Formula, Space group, Theory, Average volume per atom [A^3/atom], expt.
Cs₂YScO₄, Cmc2₁, GGA-PBE, 24.7, -
TlLaS2, R-3m, HSEsol, 28.3, -
MnV₄O₅, C2/m, r2SCAN+U, 10.2, -
TlCdO₂Cl, P2₁/m, HSE, 20.8, -
VOF, P-6m2, GGA-PBE, 12.2, -
NbFe3B2, P6/mmm, GGA-PBE, 10.2, -
Sm₃Tl₅, Cmcm, GGA-PBEsol, 26.7, -
LiNpO3, Cmcm, r²SCAN, 11.8, -
Rb2PaF7, C2/c, r²SCAN, 16.6, "volume 16.35 Å³/atom (100 K, diffraction)"
Cs₂TeO₃, P321, GGA-PBE, 28.2, -
RbCrHfF₇, C2/m, r2SCAN+U, 15.0, -
NaNbSe2, P-6m2, r²SCAN, 20.6, NaNbSe2 (P63/mmc): volume 20.10 Å³/atom (diffraction)